r²SCAN gives P substituting for N in δ-WN [P-6m2] (1 in 18) a density of states within about 0.4 eV of the Fermi energy of 0.469 states/eV per atom. r²SCAN predicts that In substituting for Ge (next to 2 Ge and 8 Mo) in Mo5Ge3 [I4/mcm] (8.33% In) has a density of states within about 0.4 eV of the Fermi energy of 0.580 states/eV per atom. PBE predicts that a Pd substitutional on Ni (Pd(Ni)) (next to 4 Co, 4 Fe and 4 Ni) in tetragonal Fe2Co3Ni3 [P-4m2] (dopant: Pd, 8.33%) has a density of states within about 0.4 eV of the Fermi energy of 0.876 states/eV per atom, a near-E_F spin polarization of -54.03 %, a net magnetic moment of the simulation cell (spin only) of 47.9 Bohr magnetons and a largest single-site spin moment (m_max) of 2.791 Bohr magnetons. r2SCAN+rVV10 gives trigonal Hf2SSe2Te [P3m1] (remark: doubtful) a density of states within about 0.4 eV of the Fermi energy of 0.119 states/eV per atom. PBE predicts that α-MnTe [P63/mmc] (remark: not the ground state) has a density of states within about 0.4 eV of the Fermi energy of 0.760 states/eV per atom, a near-E_F spin polarization of -14.91 % and a largest single-site spin moment (m_max) of 3.803 Bohr magnetons. When MnTe (P63/mmc) is measured, the ordered moment is 5 μB (NiAs type, for Mn). LDA predicts that Ba [Im-3m] has a density of states within about 0.4 eV of the Fermi energy of 1.339 states/eV per atom, a Hill-averaged shear modulus G_H of 6.73 GPa, a Young's modulus (Voigt–Reuss–Hill average) of 16.61 GPa, a stiffness matrix element C11 of 14.09 GPa, a stiffness matrix element C12 of 8.61 GPa and a stiffness matrix element C44 of 12.07 GPa. In the lab, it shows a shear modulus of 5 GPa, a Young's modulus of 12.7 GPa (293 K, low reliability), a C11 of 12.6 GPa (single crystal), a C12 of 8 GPa (single crystal) and a C44 of 9.5 GPa (300 K, inelastic neutron scattering). r2SCAN+D3(BJ) gives trigonal Nb2WCN2 [P3m1] a density of states within about 0.4 eV of the Fermi energy of 0.144 states/eV per atom. PBE gives a C substitutional on B (C(B)) (site 2 of 4) in monoclinic WCrB8 [C2/m] (dopant: C, 6.25%) a density of states within about 0.4 eV of the Fermi energy of 0.146 states/eV per atom.